Simulation summary

| Crystal | Space group | Case | experiment | Theory | Remark | V/N [Å³ per atom] |
|---|---|---|---|---|---|---|
| ZnGa2HfN4 | I-42m, No. 121 | - | - | DFT-r2SCAN | - | 12.4 |
| stannite-type CZSiS | - | - | Cu2ZnSiS4 (Pmn21): volume 18.26 Å³/atom (296 K, diffraction) | DFT-HSE06 | doubtful: the cell isn't fully relaxed | 18.3 |
| CuInGeS4 | I-4, No. 82 | - | - | DFT-r2SCAN | - | 22.4 |
| NbPt2 | Cmcm, No. 63 | - | NbPt2 (Immm): volume 15.60 Å³/atom (diffraction) | DFT-HSE06 | - | 16.0 |
| Zn6S3Se2Te | R3m, No. 160 | - | - | DFT-r2SCAN | - | 22.0 |
| Pd2Ag2Al | I4/mmm | - | - | r2SCAN+D3(BJ) | - | 15.2 |
| Hf3TaN4 | P4/mmm, No. 123 | - | - | mBEEF | - | 11.1 |
| ordered Ga0.5Al0.5As0.75Sb0.25 | Cmm2, No. 35 | +2% uniaxial strain along [010] | - | MACE-MPA-0 (machine-learned potential) | - | 25.2 |
| wurtzite CdTe | P63mc | - | CdTe (F-43m): volume 34.01 Å³/atom (diffraction) | MS1 | - | 35.1 |
| Rb2InBiI6 | R3 | at 4 GPa | - | optB88-vdW | - | 38.7 |
| Cu2HgPbS4 | I-42m, No. 121 | - | - | GAM | - | 24.0 |
| CaLiAs | I4/mmm | - | - | PET-OMAD-S (machine-learned potential) | - | 21.1 |
| TaMoCo4 | F-43m | - | - | DFT-HSE06 | doubtful: a missing or small moment may come from starting with too little spin, or none | 11.9 |
| CGeSi4 | P3m1, No. 156 | - | - | DFT-PBEsol | - | 16.9 |
| CoRhF6 | R-3, No. 148 | - | - | DFT-HSE06 | - | 12.9 |
| rhodium diarsenide (RhAs2) | P2_1/c, No. 14 | - | - | DFT-PBEsol | - | 17.1 |
| TiPtAuAg | I-4m2, No. 119 | - | - | DFT-HSE06 | - | 16.0 |
| Ti3VC2Si2 | P3m1, No. 156 | - | - | MS1 | - | 12.5 |
| ordered In0.6Ga0.4As0.4Sb0.6 | R3m, No. 160 | - | - | DFT-PBEsol | - | 29.6 |
| InGaB3Sb5 | Cm, No. 8 | - | - | DFT-PBEsol | - | 22.5 |
| AgMg2AlSe4 | I-42m, No. 121 | - | - | DFT-r2SCAN | - | 25.5 |
| Ga2AlN3 | I-4m2, No. 119 | -0.75% biaxial strain in the (110) plane | - | DFT (LDA) | - | 11.0 |
| Mg4SO3 | Amm2, No. 38 | - | - | r2SCAN+D3(BJ) | - | 14.5 |
| boron nitride (BN) | R3m, No. 160 | - | BN (F-43m): volume 5.91 Å³/atom (diffraction) | DFT-PBEsol | - | 5.9 |